Q: What does DFT-r2SCAN give for palmierite-type Sr3V2O8?
A: The volume is 14.1 Å³/atom.
When Sr3V2O8 (R-3m) is measured, the volume is 14.10 Å³/atom (diffraction).

Task: estimate the DFT-r2SCAN result for Au(Zn) in Ag2ZnSiO4 (space group Pc) (on 1 of 4 sublattice sites).
Answer: substitution energy 4.42 eV